DFT-PBEsol run on Sr2ZrTiO6 (I4/m), (100) surface, 8.4 Å film finished: surface energy = 1.1 J/m²
rev-vdW-DF2 run on hexagonal TiRh3 intermetallic (P63/mmc), (10-11) face, 9.5 Å film finished: work function = 4.8 eV
r2SCAN+D3(BJ) run on CaLa2Bi9 (P4/mmm), neutral B interstitial, 24-atom cell finished: density of states within about 0.4 eV of the Fermi level = 0.470 states/eV per atom
DFT-HSE06 run on triclinic scandium gold oxide (Sc3AuO6) (P-1), (100) face, 9.6 Å film finished: mean distance to the nearest neighbour = 1.988 Å, distance between the film's outermost nuclei = 9.065 Å, shortest distance between two atoms = 1.893 Å
OFR2 run on rhombohedral barium bismuth tantalum oxide (Ba2BiTaO6) (R-3), Zr incorporated on the Bi sublattice, 1 in 4 finished: calculated widest gap near the Fermi level = 2.361 eV, calculated gap between filled and empty levels = 0.000 eV; vs expt.: Ba2BiTaO6 (R-3): band gap = 3.2 eV (film, 40 nm, optical absorption)
DFT-HSE06 run on tetragonal CaMgCu intermetallic (P4/nmm), (100) face, 8.5 Å film finished: calculated band gap = 0.0 eV
r2SCAN+rVV10+SOC run on monoclinic ordered GaTe0.375Se0.625 (Pm), neutral Te interstitial, 32-atom cell finished: calculated widest gap near the Fermi level = 0.707 eV, calculated gap between filled and empty levels = 0.707 eV
DFT-r2SCAN run on orthorhombic lithium beryllium antimonide (LiBeSb) (Cmc21), Cd incorporated on the Li sublattice, 1 in 8 finished: substitution energy = 2.6 eV
GW (G0W0 from r2SCAN) run on MgI2 (P3m1), sheet, 1 layer finished: calculated smallest direct gap = 6.925 eV
DFT-r2SCAN run on monoclinic Ti2CoIn intermetallic (C2/m), (100) face, 12.3 Å film finished: mean distance to the nearest neighbour = 2.436 Å, distance between the film's outermost nuclei = 11.55 Å, shortest distance between two atoms = 2.174 Å
PET-OMat-S (machine-learned potential) run on tetragonal lithium indium aluminum selenide (Li2InAlSe4) (I-42m), neutral Cu interstitial, 40-atom cell, from the pure elements finished: formation energy = 0.9 eV
DFT-r2SCAN run on monoclinic sodium manganese oxide (NaMn3O6) (C2/m), S incorporated on the O sublattice (site 1 of 2), 1 in 18 finished: lattice constant a = 4.944 Å, lattice constant b = 8.527 Å, lattice constant c = 6.159 Å, mean distance from the doped site to its 3 nearest neighbours = 2.270 Å, change in volume per atom = 3.196 %
PBE0-1/3 run on Rb6HgS4 (P63mc), Au substituting for Hg, 1 in 4 (remark: doubtful) finished: calculated widest gap near the Fermi level = 1.989 eV
PET-MAD-S 1.6 (machine-learned potential) run on monoclinic CaMg2Zn9 intermetallic (C2/m) finished: lowest optical phonon at the zone centre (negative if imaginary) = 74.75 cm⁻¹
DFT-r2SCAN run on triclinic magnesium cadmium mercury selenide (MgCdHg2Se4) (P-1) (remark: doubtful: it includes the strain energy of another functional's geometry) finished: formation energy = -0.6 eV per atom
BEEF-vdW run on tetragonal UNiGa5 intermetallic (P4/mmm), neutral Ni-on-Ga antisite (12-fold site), 28-atom cell (remark: not the ground state; doubtful) finished: net spin moment of the cell = 6.522 μB
DFT-PBEsol run on Rb4HfTe4 (I-42m), (110) surface, 10.5 Å film finished: electron affinity = 1.9 eV
AM05 run on cubic vanadium chromium iridium silicide (VCrIrSi) (F-43m) finished: density of states within about 0.4 eV of the Fermi level = 0.530 states/eV per atom
DFT-r2SCAN run on Fe5Al8 (I-43m), Hg substituting for Al (11-fold site), 1 in 16 finished: lattice constant a = 8.841 Å, mean distance from the doped site to its 11 nearest neighbours = 2.733 Å, change in volume per atom = 2.284 %
DFT-r2SCAN run on hexagonal iridium monoboride (IrB) (P63/mmc), neutral H interstitial, 32-atom cell finished: largest shift of a host atom = 0.053 Å
vdW-DF2 run on orthorhombic ordered In0.5Ga0.5Se (Pmm2), two-dimensional (2D) nanosheet, 2 layers finished: ionization energy = 5.9 eV
PBEsol+DMFT run on tetragonal calcium manganese iron germanide (CaMnFeGe2) (I-4m2) finished: largest lasting moment of a d shell in the paramagnet = 2.377 μB, largest instantaneous moment of a d shell = 2.860 μB
DFT-PBEsol run on monoclinic niobium tungsten molybdenum carbide (NbWMo2C2) (P21) finished: lowest optical phonon at the zone centre (negative if imaginary) = 123.0 cm⁻¹
OFR2 run on tetragonal Sr2AuAl7 intermetallic (P4mm), neutral Sr interstitial, 40-atom cell, from the pure elements (remark: doubtful: it includes the strain energy of another functional's geometry) finished: formation energy = 3.3 eV